Computed values

Task: estimate the HISS result for NbAg2 (space group Immm, No. 71) (remark: without LO-TO splitting).
Answer: highest zone-center phonon 177 cm-1

Q: What does rVV10 give for COTe (space group R3m, No. 160) (remark: without LO-TO splitting)?
A: The highest zone-center phonon is 1877 cm-1.

Q: What does AM05 give for ReMn2Ga (space group Fm-3m, No. 225) (remark: without LO-TO splitting)?
A: The highest zone-center phonon is 315 cm-1.

Task: estimate the PBEsol result for C4H7I2NS2 (space group Cc, No. 9) (remark: without LO-TO splitting).
Answer: highest zone-center phonon 3056 cm-1

Task: estimate the MACE-MPA-0 (machine-learned potential) result for Fe3Co2Ni (space group P-3m1, No. 164) (remark: without LO-TO splitting).
Answer: highest zone-center phonon 233 cm-1

Q: What does PBEsol give for Sc6SnTe4S (space group C2/m, No. 12) (remark: without LO-TO splitting)?
A: The highest zone-center phonon is 340 cm-1.

Q: What does HSE06 give for Mg2In6N (space group Fm-3m, No. 225) (remark: without LO-TO splitting)?
A: The highest zone-center phonon is 168 cm-1.

Task: estimate the PBEsol result for LaW2SiGeC (space group P4mm) (remark: without LO-TO splitting).
Answer: highest zone-center phonon 604 cm-1

Q: What does PBEsol give for hexagonal La2O3 (space group P-3m1, No. 164) (remark: without LO-TO splitting)?
A: The highest zone-center phonon is 439 cm-1.
Experimentally, La2O3 (P-3m1) has a highest zone-centre phonon of 408 cm⁻¹ (single crystal, Raman spectroscopy).

Q: What does PET-OMat-S (machine-learned potential) give for W2Ir3Co3 (space group Pm, No. 6) (remark: without LO-TO splitting)?
A: The highest zone-center phonon is 246 cm-1.

Q: What does PBEsol give for Co5Hg (space group Cmmm, No. 65) (remark: without LO-TO splitting)?
A: The highest zone-center phonon is 275 cm-1.

Q: What does SevenNet-l3i5 (machine-learned potential) give for Sr6SiGeO2 (space group P4/mmm, No. 123) (remark: without LO-TO splitting)?
A: The highest zone-center phonon is 290 cm-1.

Task: estimate the PET-OMat-S (machine-learned potential) result for Ni2RuTaO6 (space group R3, No. 146) (remark: without LO-TO splitting).
Answer: highest zone-center phonon 728 cm-1

Task: estimate the r2SCAN result for Pb3SeTe2 (space group P-3m1) (remark: without LO-TO splitting).
Answer: highest zone-center phonon 131 cm-1

Task: estimate the PET-OMat-S (machine-learned potential) result for Mg2Al2FeS6 (space group C2/m, No. 12) (remark: without LO-TO splitting).
Answer: highest zone-center phonon 372 cm-1

Q: What does r2SCAN give for LuIn3C3 (space group P63/mmc, No. 194) (remark: without LO-TO splitting)?
A: The highest zone-center phonon is 619 cm-1.

Q: What does PBEsol give for PdCu2Ag (space group P4/mmm, No. 123) (remark: without LO-TO splitting)?
A: The highest zone-center phonon is 231 cm-1.

Task: estimate the MACE-MPA-0 (machine-learned potential) result for Mg3HfRh8 (space group P3m1, No. 156) (remark: without LO-TO splitting).
Answer: highest zone-center phonon 284 cm-1

Task: estimate the MACE-MPA-0 (machine-learned potential) result for Pb2Hg2SSe3 (space group R3m) (remark: without LO-TO splitting).
Answer: highest zone-center phonon 182 cm-1

Q: What does PET-OMAD-S (machine-learned potential) give for Li3PO4 (space group Pnma) (+3% biaxial strain in the (010) plane, other dimensions held) (remark: without LO-TO splitting)?
A: The highest zone-center phonon is 1090 cm-1.
Experimentally, unstrained Li3PO4 (Pnma) has a highest zone-centre phonon of 1153 cm⁻¹ (powder, infrared absorption).

Q: What does MACE-MPA-0 (machine-learned potential) give for Ca4SbSe2Cl (space group I4/mmm, No. 139) (remark: without LO-TO splitting)?
A: The highest zone-center phonon is 216 cm-1.

Q: What does PET-MAD-S 1.6+D3(BJ) (machine-learned potential) give for MgHg3Se2Te2 (space group Cmm2, No. 35) (remark: without LO-TO splitting)?
A: The highest zone-center phonon is 286 cm-1.

Q: What does PET-OMat-S (machine-learned potential) give for MgLaNi2Sb2 (space group P-3m1, No. 164) (remark: without LO-TO splitting)?
A: The highest zone-center phonon is 245 cm-1.

Q: What does PBEsol give for WCu4 (space group I4/m, No. 87) (remark: without LO-TO splitting)?
A: The highest zone-center phonon is 250 cm-1.